Simulation summary

With HSE12, we obtain for AuSr₄Zn₃ (space group Pmm2, #25) a theoretical band gap Eg of 0.0 eV.
Calculations on UCuGa (space group P-62m) with GGA-PBEsol yield an elastic stiffness coefficient c13 of 99.94 GPa, an elastic stiffness coefficient c33 of 192.7 GPa, an elastic stiffness coefficient c44 of 59.21 GPa, a largest local spin magnetic moment μ_spin of 1.927 μ_B, a Poisson's ratio (Hill) of 0.344 and a longitudinal sound velocity vl (polycrystalline) of 3.786 km s⁻¹.
Calculations on LiHfIrSi (space group F-43m) with HSE yield a theoretical band gap Eg of 2.5 eV.
Calculations on Hg₃SeTe₂ (space group I-4m2, #119) (at 6 GPa) with GGA-PBEsol yield a relative volume variation of -9.744 %.
Calculations on NiPdSe₂ (space group Pnnm, #58) with LDA yield a theoretical band gap Eg of 0.0 eV.
Calculations on NbO₉Sr₃TaZn (space group P3m1, #156) with LAK (remark: doubtful: it includes the strain energy of another functional's geometry) yield a ΔHf of -3.1 eV per atom.
With rev-vdW-DF2, we obtain for CaCu₃O₆Sn₂ (space group P4mm, #99) a volume of 15 Å³ per atom.
With r²SCAN, we obtain for EuGe2-type BaSi₂ (-1.5% biaxial strain in the (11-20) plane) a strain perpendicular to the (11-20) plane of 0.777 %.
With r²SCAN, we obtain for ordered Hg₀.₆Zn₀.₄Te (space group Cm, #8) a hole effective mass (harmonic mean over directions) of 0.080 m_0.
With HSE, we obtain for ordered SnS₀.₂Se₀.₆Te₀.₂ (space group I4mm, #107) (+2% uniaxial strain along [001]) a theoretical smallest valence-to-conduction band gap at the same k-point of 0.322 eV, a strain energy of 2.370 meV per atom and a uniaxial stress (+ tensile, − compressive) of 1.290 GPa.
With r²SCAN, we obtain for BaMoO₈V₂ (space group P-3m1, #164) a ΔHf of -2.7 eV per atom.
With OFR2, we obtain for Ni4HfSi3 (space group Cmm2) a ΔHf of -0.4 eV per atom.
Calculations on rocksaline MgN₂W with r²SCAN yield a ΔHf of -1.1 eV per atom.
Calculations on antifluorite GeMg₂ with TASK yield a theoretical band gap Eg of 0.9 eV. In the lab, GeMg2 (Fm-3m) shows a band gap of 0.74 eV (extrapolated to 0 K).
With r²SCAN, we obtain for Au₂CdGeS₄ (space group Pmn2₁, #31) a calculated density of 6.287 g/cm³, a mean NN distance of 2.297 Å, an a-axis length of 7.872 Å, a b-axis lattice constant of 7.205 Å, a c-axis lattice parameter of 6.587 Å and an average distance from the Au site to its 4 nearest neighbors of 2.642 Å.
Calculations on GeSc₂Te (space group P3m1, #156) (P3m1 order with 25% unlike pairs) with BEEF-vdW yield a DOS within ~0.4 eV of EF of 0.514 states/eV per atom.
With AM05, we obtain for FeTi2Si2 (space group C2/m) (-1% biaxial strain in the (001) plane) a DOS within ~0.2 eV of EF of 0.549 states/eV per atom.
Calculations on AlPd₈ (space group I4/mmm, #139) with GGA-PBEsol (remark: doubtful) yield a DOS within ~0.2 eV of EF of 1.070 states/eV per atom.
With rMS-RPBEl, we obtain for Hf3SnSe3Te5 (space group P3m1) (at 3 GPa) a DOS within ~0.4 eV of EF of 0.247 states/eV per atom.
With r2SCAN+D3(BJ), we obtain for MoNbS₈TaZr (space group Pmm2, #25) an a-axis length of 3.341 Å, a b-axis lattice constant of 12.27 Å, a c-axis lattice parameter of 5.820 Å, a calculated density of 4.995 g/cm³ and a mean NN distance of 2.461 Å.
Calculations on PdSe₃Si (space group C2/m, #12) (+2% uniaxial strain along [100], other dimensions held) with GW (G0W0 from r2SCAN) yield a theoretical smallest valence-to-conduction band gap at the same k-point of 2.355 eV.
With GGA-PBEsol, we obtain for Ag3Cl5 (space group C2/m) a ΔHf of -0.4 eV per atom.
Calculations on Pt₃Si₃Ti₂Zr (space group P3m1, #156) (-2% biaxial strain in the (0001) plane) with GGA-PBEsol yield a volume of 17 Å³ per atom.
With LDA, we obtain for ordered Hf₀.₅Zr₀.₅CuGa (space group P-6m2, #187) a DOS within ~0.4 eV of EF of 0.661 states/eV per atom.